Computed values

monoclinic vanadium oxide (V₂O₅) [C2/m] / r²SCAN / magnetization M 0.00 Bohr magnetons per atom
tetragonal Ba₂Sr₂Cu₃FeO₈ [P4̄m2] / r²SCAN / heat of formation -2.01 eV atom⁻¹
monoclinic Mn₄AsF₅ [C2] / r2SCAN+U / maximum local moment m_max 4.16 μB / spontaneous magnetization 0.00 T / E(lowest non-FM order) − E(FM) -28 meV per magnetic atom
tetragonal manganese palladium telluride (MnPdTe) [P4/nmm] / r2SCAN+rVV10 / magnetization M 0.00 Bohr magnetons per atom
LaIrPb [P-62m] / r²SCAN / shear modulus 29.4 GPa / elastic modulus (E) 81 GPa
Ba2CuO2Cl [R-3m] / HSE / theoretical band-gap energy 3.88 eV
Cs3Mo5S10Br3 [Pmn21] / r2SCAN+rVV10 / magnetization M 0.00 Bohr magnetons per atom
trigonal calcium cadmium phosphide (CaCd₂P₂) [P3̄m1] / GGA-PBE / theoretical band-gap energy 0.82 eV; vs experimental value: band gap 1.58 eV (powder, photoluminescence)